DFT results

Compound; Space group; System; Theory; Remark; Result; measured
PdGaSn; P4mm, No. 99; pressure: 4 GPa; r²SCAN; -; density of states N(E) averaged over approximately E_F ± 0.2 eV 0.428 states/eV per atom; -
C₁₀H₂₄N₂NiO₆; C2, No. 5; pressure: 4 GPa; r²SCAN+rVV10; -; "unit-cell edge length a 9.258 angstrom; b-axis length 5.659 angstrom; cell length c 12.27 angstrom; volumetric mass density 1.790 g/cm^3; mean nearest-neighbour (NN) spacing 1.109 angstrom; smallest first-neighbour distance of nickel 2.023 angstrom"; C10H24N2NiO6 (C2): a = 9.85, b = 6.428, c = 13.097 Å (single crystal, 150 K, single-crystal X-ray diffraction, on the paper's own axes)
CaGeP2O8; C2/c; -; DFT-LDA; doubtful: it includes the strain energy of another functional's geometry; ΔH_f -2.7 eV per atom; -
AuVF₆; R3̄, No. 148; -; PBEsol+U; -; mean atomic volume 13 Å³ per atom; -
Ba₂SrZr₂HfO₉; P3̄m1, No. 164; -; SCAN; -; hole effective mass m_h* harmonically averaged over directions 1.263 m_e; -
brownmillerite Sr₂Fe₂O₅; Pbcm, No. 57; uniaxial ε_[010] = +1.6%, ε_⊥ = 0; HSE; -; maximum atom-resolved spin moment 4.152 Bohr magnetons; unstrained Sr2Fe2O5 (Pnma): ordered moment = 4.5 μB (for Fe, 77 K)
Fe₆Co; R3̄m, No. 166; pressure: 4.5 GPa; HSEsol; -; magnetization M 2.6 μB per atom; -
ScCo₂TaO₆; R3, No. 146; -; HSE; doubtful: the cells may be in different spin or electronic states, so their differences needn't come from the stated change; average electron effective mass 1.96 m_e; -
Mn₅CoNi; R3m, No. 160; -; GGA-PBEsol; -; "volumetric mass density 9.057 g/cm^3; mean nearest-neighbour (NN) spacing 2.412 angstrom; unit-cell edge length a 2.438 angstrom; cell length c 41.93 angstrom; average distance from the Mn site to its 12 nearest neighbors 2.438 angstrom"; -
M-type LuTaO₄; C2/c, No. 15; (001) biaxial strain, ε = -1%; WC; -; calculated energy gap 3.9 eV; -
Tl2Te; P-3m1; -; DFT-LDA; -; mean atomic volume 32 Å³ per atom; Tl2Te (C2/c): volume = 32.68 Å³/atom (293 K, diffraction)
CaC2-II; C2/c; -; PET-MAD-S 1.6 (machine-learned potential); -; mean atomic volume 16 Å³ per atom; CaC2 (P-1): volume = 16.32 Å³/atom (diffraction)
PdPtB; P2/m; -; OFR2; -; density of states N(E) averaged over approximately E_F ± 0.2 eV 0.262 states/eV per atom; -
MgLi₂GeS₄; I4̄2m, No. 121; cell parameters taken from MgLi₂SnS₄; MACE-MPA-0 (machine-learned potential); -; "Hill-averaged shear modulus G_H 19.14 GPa; E_Hill 46.97 GPa; single-crystal elastic constant C11 52.06 GPa; single-crystal elastic constant C12 24.70 GPa; single-crystal elastic constant C13 18.08 GPa; single-crystal elastic constant C33 37.75 GPa"; -
Ge₂Se₅; C2/m, No. 12; -; HSE; -; calculated energy gap 1.6 eV; -
2H β-GaSe; -; +2% [112̄0] uniaxial strain; HSE06+D3; -; "unit-cell edge length a 3.766 angstrom; cell length c 16.32 angstrom; volumetric mass density 4.870 g/cm^3; mean nearest-neighbour (NN) spacing 2.453 angstrom; smallest first-neighbour distance of selenium 2.456 angstrom; first-shell Se bond distance (max.) 2.471 angstrom"; unstrained GaSe (hexagonal, P63/mmc): a = 3.755, c = 15.94 Å, density = 5.03 g/cm³